GGA-PBEsol predicts that a Bi(Ti) center in TiMg2SiO6 in R3 (sublattice concentration 1/4) has a net spin moment of the cell of 0.999 μB and a largest spin moment on one atom of 0.176 μB.
r2SCAN meta-GGA gives the (010) surface plane of zirconium germanate (ZrGeO4) in Cmmm (thickness t = 13.4 Å) an ionization energy of 7.66 eV.
PBE+D3(BJ) predicts that a V(S)[0] center in PtTaS2Se2 in P-3m1 (24-atom supercell) has a mean outward shift of the defect site's first shell of neighbours of -0.013 Å and a largest shift of a host atom of 0.036 Å.
Measurements on Ta2O5 (phase not stated) find a band gap of 4.0 eV (approximate). HSEsol gives tantala (Ta2O5) in Pmmn a computed widest gap near the Fermi level of 3.541 eV and a computed gap between filled and empty levels of 3.541 eV.
GGA-PBEsol gives a Pd3Co4(100) slab in C2/m (thickness t = 10.4 Å) a net moment of 1.16 μB/atom.
In experiments on PtTe (R-3m), a = 3.958, c = 19.819 Å (295 K, powder X-ray diffraction). PBE+D3(BJ) predicts that PtTe in R-3m has a lattice constant a of 3.968 Å and a lattice constant c of 19.65 Å.
GGA-PBE predicts that Ba2WTeO8 in I-4 (remark: doubtful: it includes the strain energy of another functional's geometry) has an energy of mixing from BaWO4 and BaTeO4 in the I41/a structure of 1.278 meV/atom.
GGA-PBE predicts that a WCoP(010) slab in Pnma (thickness t = 7.5 Å) has a mean distance to the nearest neighbour of 2.293 Å, a distance between the film's outermost nuclei of 5.822 Å and a shortest distance between two atoms of 2.207 Å.
PBE+D3(BJ) gives an atomically thin sheet of MoW2S5Se in Cm (thickness of 2 layers) a hole mass (harmonic mean over directions) of 0.945 m_e.
When WS2 (R3m) is measured, the electron affinity is 3.62 eV (film, 1 layer, inverse photoemission with UPS). r2SCAN meta-GGA predicts that a sheet of 2H-WS2 in P63/mmc (2 layers) has an electron affinity of 3.95 eV.
SevenNet-0 (machine-learned potential) gives RuNiGeSi in P21 a bulk modulus of 150 GPa.
GGA-PBEsol gives an atomically thin sheet of GaIn5Te6 an ionization energy of 5.41 eV.
GGA-PBE gives an ordered W0.2Mo0.8(010) slab in Fmmm (thickness t = 4.4 Å) (remark: doubtful: it includes the strain energy of another functional's geometry) a surface energy of 2.86 J/m2.
GGA-PBEsol gives Al5YN6 in P2/m a mean electron mass of 0.42 m_e.
GGA-PBEsol predicts that Al3Cu in C2/m has a lattice constant a of 8.982 Å, a lattice constant b of 2.800 Å, a lattice constant c of 4.781 Å, a density of 4.070 g/cm³, a mean distance to the nearest neighbour of 2.651 Å and a β of the conventional cell of 101.3 °.
GGA-PBEsol gives ordered Sr0.5Ca0.5CO3 in R-3 a bulk modulus of 74 GPa.
PET-OMat-S (machine-learned potential) gives the (100) surface of Zr3Si2 in P4/mbm (3.6 Å film) a surface energy of 2.20 J/m2.
r2SCAN meta-GGA predicts that an O3-type sodium chromium disulfide(11-20) slab (thickness t = 5.3 Å) has a largest spin moment on one atom of 2.854 μB.
GGA-PBE gives an ordered W0.75Mo0.25Si2(010) slab in Immm (thickness t = 11.8 Å) a density of states within about 0.2 eV of the Fermi level of 0.458 states/eV per atom.
GGA-PBEsol gives a cubic boron arsenide(110) slab in F-43m (thickness t = 6.8 Å) a mean distance to the nearest neighbour of 2.023 Å, a distance between the film's outermost nuclei of 5.421 Å and a shortest distance between two atoms of 1.999 Å.
r2SCAN meta-GGA gives Cs2SiCl3F3 in Fmm2 a hole mass (harmonic mean over directions) of 1.537 m_e.
RPBE predicts that a RuMn2Ge(100) slab in Ama2 (thickness t = 4.1 Å) (remark: doubtful: it includes the strain energy of another functional's geometry) has a surface energy of 1.48 J/m2.
revPBE gives a N(O) center (next to 1 Ta and 2 W) in WTaO4 in Cmmm (x_N = 25%) (remark: doubtful: the cell's symmetry or starting geometry may have kept it from a lower structure) a density of states within about 0.4 eV of the Fermi level of 0.540 states/eV per atom.
GGA-PBEsol predicts that Al3GaIn2P6 in Cm has a density of 3.575 g/cm³, a mean distance to the nearest neighbour of 2.385 Å, a lattice constant a of 6.857 Å, a lattice constant b of 11.88 Å, a lattice constant c of 6.847 Å and a β of the conventional cell of 109.5 °.